Calculated properties

WC run on rock-salt YN [Fm-3m] (remark: doubtful: the gap is so narrow that the bands may be crossed or inverted) finished: theoretical smallest direct gap = 0.469 eV [lab value: smallest direct gap 1.45 eV (powder, optical absorption edge)]
SevenNet-l3i5 (machine-learned potential) run on Y3Co2Ga [P4/mmm, tetragonal], with the lattice vectors of Sc3Co2Ga finished: lowest optical phonon at the zone centre (negative if imaginary) = 49.65 cm⁻¹